Calculated properties

formula; symmetry; system; theory; remark; result; lab value
AgMg3Ca4Sr4; P1; -; r2SCAN; -; electronic DOS in a window of about ±0.4 eV centered on the Fermi energy 0.980 states/eV per atom; -
Zr3GeP; Cmcm; -; r2SCAN; -; formation energy per atom -1.07 eV atom⁻¹; -
O; I4/mmm; at 4 GPa; vdW-DF2; -; volume 10.4 Å^3/atom; -
WK2Cl4I2; I4/mmm; -; LDA; -; lowest optical phonon frequency at Γ (imaginary shown as negative) -47.71 cm-1; -
C23H12F3NO6Se4; P-1; in the unit cell of C23H12F3NO6S4; LDA; doubtful; electron effective mass m* 5.39 m_0; -
Nb2WCo4Pt; Pmmm; -; PET-OMat-S (machine-learned potential); -; volume 13.6 Å^3/atom; -
Ni7Ag; Fm-3m; -; PET-OMat-S (machine-learned potential); -; bulk modulus K 184 GPa; -
B6P3AsSb2; P3m1; -; MACE-MPA-0 (machine-learned potential); -; volume 14.3 Å^3/atom; -
Zr2TiPtSe8; P2/m; -; r²SCAN+D3(BJ); -; "smallest first-neighbour distance of zirconium 2.647 Å; maximum first-shell Zr–neighbour separation r_max 2.695 Å"; -
COTe; R3m; -; r²SCAN+D3(BJ); -; formation energy per atom -0.15 eV atom⁻¹; -
Y2ZnSiN4; I-42m; -; SevenNet-0 (machine-learned potential); -; volume 14.7 Å^3/atom; -
carborundum; P-3m1; -; PET-OMAD-S (machine-learned potential); without LO-TO splitting; highest phonon wavenumber at q = 0 (without LO–TO splitting) 971 cm-1; SiC (3-layer polytype, F-43m): highest zone-centre phonon = 795 cm⁻¹ (Raman)
fcc iridium; -; sheared by +3% between the [110] and [001] axes; SCAN; -; calculated band-gap energy 0.00 eV; unstrained Ir (fcc, Fm-3m): band gap = 0 eV (a metal, no gap)
Zn2CdMgO4; R3m; -; PBEsol; -; volume 12.9 Å^3/atom; -
C7H10O5; P21; -; GLLB-SC; -; calculated minimum direct energy gap 7.284 eV; -
chalcopyrite zinc germanium diarsenide; -; pressure: 0.5 GPa; PET-OMAD-S (machine-learned potential); -; "Voigt–Reuss–Hill shear modulus 36.94 GPa; E_Hill 93.75 GPa; C11 100.5 GPa; C12 52.96 GPa; C13 50.49 GPa; C33 100.1 GPa"; -
Au3Ag2MgSc; C2; -; r2SCAN; -; bulk modulus K 108 GPa; -
Sn4Zn2Ba3; C2/m; +1% equibiaxial strain in (001); r2SCAN; -; "lattice constant a 13.25 Å; b-axis length 4.768 Å; c-axis lattice parameter 9.560 Å; crystallographic density Dx 5.626 g/cm³; average distance from each atom to its closest neighbor 2.974 Å; smallest first-neighbour distance of tin 2.654 Å"; -
Zn3Rh4P; I4/mmm; -; PET-MAD-S 1.6 (machine-learned potential); -; volume 13.0 Å^3/atom; -
dicobalt triselenide; P21/m; +1% uniaxial deformation along [001]; AM05; -; electronic DOS in a window of about ±0.2 eV centered on the Fermi energy 0.753 states/eV per atom; -
Al4Ag; R-3m; -; MACE-MPA-0 (machine-learned potential); -; volume 16.7 Å^3/atom; -
ZrTaSi3C5; Cm; -; SevenNet-l3i5 (machine-learned potential); -; bulk modulus K 159 GPa; -
Cu2CdSnTe4; Aem2; -; r²SCAN+SOC; -; electronic DOS in a window of about ±0.4 eV centered on the Fermi energy 0.294 states/eV per atom; -
Nb2La5O12; C2/m; +1.5% uniaxial deformation along [100]; HSE06; -; calculated band-gap energy 0.00 eV; -